How well do first-principles methods describe UCoGa (P-62m)?

Band gap: calculated: PBEsol 0.00 eV; PBEsol+SOC 0.00 eV; LDA 0.00 eV; TM 0.00 eV; optB88-vdW+SOC 0.00 eV; r2SCAN 0.00 eV; PBE 0.00 eV | expt.: 0 eV (ZrNiAl type, a metal, no gap)
Lattice constant a: calculated: PBEsol 6.432 Å | expt.: 6.691 Å (Fe2P type, 298 K); 6.693 Å (295 K)
Density: calculated: PBEsol 12.9 g/cm³; r2SCAN 12.2 g/cm³; PBE 12.24 g/cm³ | expt.: 11.96 g/cm³ (300 K)